Simulation summary

Calculations on a Cr-for-Al substitution (Cr_Al) (6-fold site) in sillimanite (Al2SiO5) (1-in-8 replacement) with r²SCAN yield a calculated widest gap near the Fermi level of 3.221 eV and a calculated gap between filled and empty levels of 3.221 eV. In experiments on undoped Al2SiO5 (Pnma), the band gap is 9.1 eV (single crystal, XPS valence edge plus core-level electron energy loss onset).
With RS-DDH, we obtain for a neutral vacant Cd site (Vac_Cd) (site 3 of 6) in orthorhombic Cd2SeTe (No. 25) (24-atom supercell) (remark: doubtful: the cell, or its vacuum, may be too small for this result) a calculated widest gap near the Fermi level of 1.611 eV and a calculated gap between filled and empty levels of 1.611 eV.
With HISS, we obtain for tetragonal AlMg2NaS4 (No. 121) a calculated widest gap near the Fermi level of 5.044 eV and a calculated gap between filled and empty levels of 5.044 eV.
Calculations on neutral interstitial H (H_i) in triclinic CuCa2SrF8 (No. 2) (36-atom supercell) with HSE (remark: doubtful) yield a calculated widest gap near the Fermi level of 3.054 eV.
Calculations on a Ba-for-K substitution (Ba_K) (site 1 of 2) in orthorhombic Cu2K4PSb (No. 38) (1-in-16 replacement) with HSE yield a calculated widest gap near the Fermi level of 1.633 eV and a calculated gap between filled and empty levels of 0.000 eV.
Calculations on neutral interstitial F (F_i) in tetragonal Na5HCl4 (No. 139) (30-atom supercell) with PBE0 (remark: doubtful: a hybrid seldom loses a moment, so this one has probably kept a false state from its start) yield a calculated widest gap near the Fermi level of 5.723 eV, a calculated gap between filled and empty levels of 0.000 eV, a net spin moment of the cell of 0.000 μB and a largest spin moment on one atom of 0.256 μB.
Calculations on a C-for-Zn substitution (C_Zn) in ZnSe (1-in-16 replacement) with HISS yield a calculated widest gap near the Fermi level of 2.089 eV and a calculated gap between filled and empty levels of 2.089 eV. Experimentally, undoped ZnSe (zincblende, F-43m) has a band gap of 2.82 eV (0 K).
With DD-r2SCANH, we obtain for a Rb-for-Cs substitution (Rb_Cs) in tetragonal AuCsH3 (No. 139) (1-in-6 replacement) a calculated widest gap near the Fermi level of 4.419 eV and a calculated gap between filled and empty levels of 4.419 eV.
Calculations on a neutral P vacancy in InPO4 (I41/amd) (36-atom cell) with r²SCAN yield a calculated widest gap near the Fermi level of 1.373 eV and a calculated gap between filled and empty levels of 0.987 eV. As measured, undoped InPO4 (Cmcm) has a band gap of 3.8 eV.
With DD-r2SCANH, we obtain for P substituting for Se (site 1 of 3) in PdSe6Cl2 (P21/c) (1 in 24) a calculated widest gap near the Fermi level of 1.514 eV, a calculated gap between filled and empty levels of 1.514 eV, a net spin moment of the cell of 1 μB and a largest spin moment on one atom of 0.415 μB.
With HSE, we obtain for HgZn7SeTe7 (Pm) a calculated widest gap near the Fermi level of 1.453 eV and a calculated gap between filled and empty levels of 1.453 eV.
With BEEF-vdW, we obtain for monoclinic Ta2Zn3O8 (No. 15) a calculated widest gap near the Fermi level of 3.804 eV and a calculated gap between filled and empty levels of 3.804 eV. Measurements on it find a band gap of 4.5 eV (powder, UV-Vis diffuse reflectance).
Calculations on a neutral I-on-Bi antisite defect (I_Bi) in tetragonal Bi2LaO4I (No. 123) (32-atom supercell) with HSE yield a calculated widest gap near the Fermi level of 2.515 eV and a calculated gap between filled and empty levels of 2.515 eV.
Calculations on rhombohedral RhKSe2 (No. 166) with WC yield a calculated widest gap near the Fermi level of 0.709 eV and a calculated gap between filled and empty levels of 0.709 eV.
Calculations on a Mg-for-Al substitution (Mg_Al) in monoclinic NbAlO4 (No. 13) (1-in-8 replacement) with HSE (remark: doubtful: the k-mesh, or the interpolation on it, may be too coarse) yield a calculated widest gap near the Fermi level of 4.690 eV, a net spin moment of the cell of 0.258 μB and a largest spin moment on one atom of 0.031 μB.
With HSE, we obtain for a freestanding sheet of MoW3S4Te4 a calculated widest gap near the Fermi level of 1.830 eV and a calculated gap between filled and empty levels of 1.830 eV.
Calculations on rhombohedral Zn3Cd4S6Se (No. 160) with HSE yield a calculated widest gap near the Fermi level of 1.714 eV and a calculated gap between filled and empty levels of 1.714 eV.
With GGA-PBEsol, we obtain for a neutral As vacancy in Cs2AuAs (Cmcm) (32-atom cell) a calculated widest gap near the Fermi level of 0.651 eV and a calculated gap between filled and empty levels of 0.000 eV.
Calculations on a neutral vacant Ra site (Vac_Ra) in cubic SnRa2 (No. 225) (24-atom supercell) with r2SCAN+SOC yield a calculated widest gap near the Fermi level of 0.247 eV and a calculated gap between filled and empty levels of 0.000 eV.
With HSE, we obtain for triclinic SnC2N2S2 (No. 2) a calculated widest gap near the Fermi level of 3.178 eV and a calculated gap between filled and empty levels of 3.178 eV. As measured, it has an optical gap of 3.37 eV (powder, diffuse reflectance).
Calculations on Re incorporated on the Sn sublattice in Ruddlesden-Popper dibarium stannate (I4/mmm, no. 139) (1 in 5) with HSE (remark: doubtful) yield a calculated widest gap near the Fermi level of 2.496 eV.
With MN12-SX, we obtain for orthorhombic WSeTe (No. 59) a calculated widest gap near the Fermi level of 1.293 eV and a calculated gap between filled and empty levels of 1.293 eV.
Calculations on Pb substituting for As in Ag2InAsTe4 (I-4) (1 in 4) with HSE (remark: doubtful) yield a calculated widest gap near the Fermi level of 0.538 eV.
With r2SCAN+rVV10, we obtain for a neutral Cs vacancy in Cs2NaAsBr6 (Fm-3m) (30-atom cell) a calculated widest gap near the Fermi level of 2.684 eV and a calculated gap between filled and empty levels of 0.000 eV.